| compound | symmetry | case | theory | remark | computed minimum direct band gap [eV] | measured |
|---|---|---|---|---|---|---|
| Cs2Hg3S4 | Ibam | on the r2SCAN+rVV10 structure | LC-ωPBE | - | 7.88 | band gap 2.81 eV (direct) |
| rock-salt lithium bromide | Fm$\bar{3}$m, cubic | geometry optimized with r2SCAN | an optimally tuned hybrid with spin-orbit coupling | - | 7.77 | band gap 7.95 eV (NaCl structure) |
| alpha-PbAlO(BO$_{3}$) | - | - | r²SCAN+rVV10, corrected for spin-orbit coupling | - | 3.12 | - |
| CdI2-type magnesium iodide | P$\bar{3}$m1, trigonal | - | LDA | - | 3.59 | - |
| LiInS$_{2}$ (lithium thioindate) | Pna2$_{1}$, orthorhombic | geometry optimized with r2SCAN | G0W0@HSE06 | - | 4.11 | band gap 3.54 eV (single crystal) |
| normal spinel magnesium aluminate | - | geometry optimized with r2SCAN | DD-RSH-CAM | - | 9.32 | - |
| Tl4PbTe3 | I4/mcm | on the r2SCAN+rVV10 structure | G0W0@r²SCAN | - | 0.62 | band gap 0.19 eV (tetragonal, single crystal, ellipsometry / UV-vis diffuse reflectance) |
| rubidium antimonide RbSb | P2$_{1}$2$_{1}$2$_{1}$, orthorhombic | - | PBE0 | - | 1.73 | band gap 0.88 eV |
| argyrodite Ag$_{8}$GeS$_{6}$ | - | geometry optimized with r2SCAN | r²SCAN0 | - | 2.47 | band gap 1.39 eV (single crystal, photocurrent quantum yield spectra) |
| CoP$_{2}$ (cobalt diphosphide) | P2$_{1}$/c, monoclinic | - | r²SCAN+D3 | - | 0.57 | band gap 0.34 eV (powder, temperature dependence of resistivity) |
| K$_{4}$Nb$_{6}$O$_{17}$ (tetrapotassium hexaniobate) | Pna2$_{1}$, orthorhombic | geometry optimized with r2SCAN | r²SCANh | - | 4.13 | band gap 3.3 eV |
| KClO4 | Pnma | - | LDA | - | 6.13 | band gap 6.0 eV (approximate value) |
| Nd$_{2}$Ti$_{2}$O$_{7}$ (neodymium dititanate) | P2$_{1}$, monoclinic | - | RPBE | 4f levels left out | 3.12 | - |
| natalyite (NaVSi$_{2}$O$_{6}$) | - | - | B3LYP | - | 3.43 | - |
| rubidium lead chloride RbPb$_{2}$Cl$_{5}$ | P2$_{1}$/c, monoclinic | r2SCAN+rVV10 optimized structure | r²SCANh | - | 4.80 | band gap 4.83 eV (monoclinic) |
| spinel tin nitride | Fd$\bar{3}$m, cubic | - | HSE06, corrected for spin-orbit coupling | - | 1.77 | band gap 1.55 eV (γ, spinel) |
| 1T-TiS2 | P-3m1 | - | RPBE | it relaxed far from the starting structure | 0.49 | - |
| Na$_{2}$SiO$_{3}$ (sodium metasilicate) | Cmc2$_{1}$, orthorhombic | - | PBE | - | 4.15 | - |
| manganese aluminate spinel | Fd$\bar{3}$m, cubic | - | r²SCAN0 | - | 5.95 | - |
| Na2Ti3O7 | P21/m | on the r2SCAN structure | LC-ωPBE | - | 10.32 | optical gap 3.7 eV (pristine, undoped, UV-vis diffuse reflectance) |
| rhombohedral CsGeCl3 | R3m | - | B3LYP | it relaxed far from the starting structure | 4.02 | - |
| triclinic silver dimolybdate | - | - | B3LYP | it relaxed far from the starting structure | 3.79 | smallest direct gap 2.71 eV (diffuse reflectance) |
| Rb2Zn3(SeO3)4 | P21/c | - | revTPSS | - | 4.31 | - |
| monoclinic hafnium oxide | P2$_{1}$/c, monoclinic | - | r²SCAN | - | 4.66 | smallest direct gap 5.61 eV (monoclinic, powder, 300 K, diffuse reflectance) |
| orthorhombic zinc silicon nitride | Pna2$_{1}$, orthorhombic | - | HSEsol | - | 5.26 | - |
| Nd$_{4}$InSbS$_{9}$ | P4$_{3}$2$_{1}$2, tetragonal | geometry optimized with r2SCAN | r²SCANh | 4f levels left out | 3.18 | - |
| chrysoberyl (beryllium aluminate) | - | - | HSE06 | - | 8.34 | band gap 9.0 eV (single crystal, 300 K, estimate from VUV reflection and luminescence excitation spectra) |
| LiCuVO$_{4}$ (lithium copper vanadate) | Imma, orthorhombic | - | PBE0 | - | 4.40 | optical gap 2.15 eV (single crystal, along b, ellipsometry on cooling) |
| B$_{6}$P (boron subphosphide) | R$\bar{3}$m, rhombohedral | geometry optimized with r2SCAN | DD-RSH-CAM | - | 3.62 | - |
| RbPb2Br5 | I4/mcm | - | r²SCAN | - | 3.59 | optical gap 3.51 eV (tetragonal layered, powder, optical absorption spectroscopy) |
| YCd4O(BO3)3 | Cm | - | r²SCAN0 | - | 5.09 | - |
| ThOS (thorium oxysulfide) | P4/nmm, tetragonal | - | HSE06+D3 | - | 1.88 | band gap 2.22 eV (single crystal, single-crystal optical absorption) |